First-principles data

According to GFN1-xTB (tight binding), In5P2As3 in I-4m2 has a lowest ω_opt(Γ) (< 0 if imaginary) of 12.96 1/cm.
According to AM05, layered perovskite Rb2NiF4 (120° spiral spin structure) has a magnetization M of 0.00 μB per atom.
According to r2SCAN+D3(BJ), Sb2AsS2 in C2/m has a formation enthalpy of -0.26 eV/atom.
At the PBEsol+SOC level, MnPb4 in Fmmm (lattice parameters set to MnSn4 values) shows a magnetization M of 0.00 μB per atom.
According to HSE06, KCdCrBr6 in P312 (+1% biaxial strain in the (0001) plane) has a relative change in the (0001) interplanar spacing of -1.224 %.
At the TM level, Cd3Hg2Se4Te in Imm2 shows a formation enthalpy of -0.32 eV/atom.
According to PBEsol, LaMnNP in P4/nmm has a formation enthalpy of -1.26 eV/atom.
According to TASK, CaBeSbH in P3m1 has a calculated electronic band gap of 2.11 eV.
At the LDA+U level, CrNiF6 in R-3 (-3% (0001) biaxial strain) shows a magnetization M of 0.00 μB per atom.
According to LDA, W3Mo2N5 in Cm (remark: doubtful: it includes the strain energy of another functional's geometry) has a formation enthalpy of -0.61 eV/atom.
At the r2SCAN level, SrCdTi2N4 in P4mm shows an atomic volume of 13.8 A^3/atom.
According to PBEsol, Li3BiO4 in I-43m has a bulk modulus of 86 GPa.
At the SCAN+rVV10 level, TaIr in P4/nmm shows an atomic volume of 16.0 A^3/atom. In experiments on TaIr (Pmma), the volume is 15.47 Å³/atom (diffraction).
At the PET-OMAD-S (machine-learned potential) level, Sn2SiGe2 in Cm shows a Voigt–Reuss–Hill shear modulus of 26.23 GPa, a VRH-averaged elastic modulus E of 67.78 GPa, a polycrystalline Poisson's ratio ν (Hill average) of 0.292, an empirical Vickers hardness estimate of 3.961 GPa, a polycrystalline P-wave velocity of 4.162 km s⁻¹ and a S-wave velocity of the polycrystalline material of 2.256 km s⁻¹.
According to LDA, YPd2Sn2 in I4/mmm has a N(E) within ~0.2 eV of EF of 0.520 states/eV per atom.
According to r2SCAN, VTaSiC3 in P3m1 has a density of 6.839 g cm⁻³, a mean NN distance of 1.945 Å, a length of lattice vector a of 3.190 Å, a c of 8.154 Å and an average of the 4 shortest interatomic distances from the Ta site of 2.068 Å.
According to PBEsol, GaAsO4 in P21/c (lattice parameters set to ScAsO4 values) has a bulk modulus of 133 GPa.
According to MACE-MPA-0 (machine-learned potential), NbV4Rh5 in P4/mmm has a Voigt–Reuss–Hill shear modulus of 89.75 GPa, a VRH-averaged elastic modulus E of 236.8 GPa, a C11 of 376.4 GPa, a C12 of 93.35 GPa, a C13 of 165.6 GPa and a C33 of 368.2 GPa.
At the PBEsol level, Nb5Ru in P4/mmm shows a calculated electronic band gap of 0.00 eV.
At the optPBE-vdW level, C2Cl6Zn in P21/c (pressure: 2 GPa) shows a direction-averaged hole mass mh (harmonic mean) of 1.754 m₀.
At the HSE06 level, AlGaP2Te4Se4 in P1 (+1% strain along [100], no Poisson relaxation) shows an effective mass of electrons of 0.62 m₀.
According to rVV10, CrRh5 in Cmmm has a N(E) within ~0.2 eV of EF of 0.976 states/eV per atom, a DOS spin polarization near EF of 22.33 % and a largest single-site spin moment (m_max) of 1.310 μB.
According to EAM (force field), Ti4WCu3 in P4/mmm (-1.5% (100) biaxial strain) has an atomic volume of 15.1 A^3/atom.
At the PBEsol level, GeHfO3 in Pm-3m (pressure: 3 GPa) shows a calculated lowest direct bandgap of 1.816 eV.